Calculated properties

[MACE-MPA-0 (machine-learned potential)] PdPtHf2 [Amm2, #38] (remark: without LO-TO splitting): maximum zone-center phonon frequency (no LO-TO splitting) = 153 cm-1
[MACE-MPA-0+D3(BJ) (machine-learned potential)] Cu2BrI [P42cm] (remark: without LO-TO splitting): maximum zone-center phonon frequency (no LO-TO splitting) = 300 cm-1
[r²SCAN] SnPbSe2 [Pmmn, #59] (remark: without LO-TO splitting): maximum zone-center phonon frequency (no LO-TO splitting) = 139 cm-1
[HSE] SnAg2MgTe4 [I-4, #82], uniaxial strain ∥ [100]: -1.2% (remark: without LO-TO splitting): maximum zone-center phonon frequency (no LO-TO splitting) = 246 cm-1
[GGA-PBEsol] Pt4Ag3 [I4/mmm] (remark: without LO-TO splitting): maximum zone-center phonon frequency (no LO-TO splitting) = 186 cm-1
[HSE] InCuSr2O3S [P4/nmm, #129] (remark: without LO-TO splitting): maximum zone-center phonon frequency (no LO-TO splitting) = 649 cm-1
[GGA-PBEsol] NbScS4 [P2/c, #13] (remark: without LO-TO splitting): maximum zone-center phonon frequency (no LO-TO splitting) = 422 cm-1
[HSE12s] LiRh2Zr [P4/mmm, #123] (remark: without LO-TO splitting): maximum zone-center phonon frequency (no LO-TO splitting) = 453 cm-1
[GGA-PBEsol] magnesium orthogermanate [Imma, #74] (remark: without LO-TO splitting): maximum zone-center phonon frequency (no LO-TO splitting) = 773 cm-1; vs measured: Mg2GeO4 (Fd-3m): highest zone-centre phonon = 777 cm⁻¹ (powder, Raman)
[HSE] Ca3GeO [Imma, #74], (001) biaxial strain, ε = +2.25% (remark: without LO-TO splitting): maximum zone-center phonon frequency (no LO-TO splitting) = 369 cm-1
[r²SCAN] CuCrTe4 [P2/m, #10], (100) biaxial strain, ε = +3% (remark: without LO-TO splitting): maximum zone-center phonon frequency (no LO-TO splitting) = 221 cm-1
[r²SCAN] ordered Cd0.5Mg0.5S0.25Se0.75 [P3m1, #156] (remark: without LO-TO splitting): maximum zone-center phonon frequency (no LO-TO splitting) = 356 cm-1